Task: estimate the PBEsol+DMFT result for V5Se2 (vanadium selenide) (I4/mmm).
Answer: largest long-lived d-shell local moment in the paramagnetic state 0.328 Bohr magnetons, largest instantaneous d-shell magnetic moment 1.935 Bohr magnetons and ratio of the quasiparticle effective mass to the band mass 1.346

Q: What does PET-OMAD-S (machine-learned potential) give for La2TiN2Te2 (I4/mmm)?
A: The formation energy per atom is -1.48 eV atom⁻¹.

Task: estimate the PBEsol result for Ni5Cu3In4 intermetallic (P3m1) (at a pressure of 12 GPa).
Answer: electronic density of states near the Fermi level (within about 0.4 eV) 0.503 states/eV per atom

Q: What does r2SCAN+rVV10 give for Nb3SnTe6 (niobium tin telluride) (P6322)?
A: The electronic density of states near the Fermi level (within about 0.4 eV) is 0.469 states/eV per atom.

Task: estimate the PBEsol result for Cu3AsS4 (P-43m).
Answer: atomic volume 17.9 A^3/atom
In experiments on Cu3AsS4 (Pmn21), the volume is 18.37 Å³/atom (diffraction).

Q: What does rSCAN give for tungsten carbide (P4/nmm)?
A: The formation energy per atom is 0.19 eV atom⁻¹.
In experiments on WC (P-6m2), the formation enthalpy is -38.07 kJ/mol (298 K).

Task: estimate the HSE06+D3(BJ) result for C14H8S2 (P21/c).
Answer: m_e* 2.11 m_0

Task: estimate the SCAN+rVV10 result for fluorine (Cmce) (at a pressure of 6 GPa).
Answer: theoretical bandgap energy 3.79 eV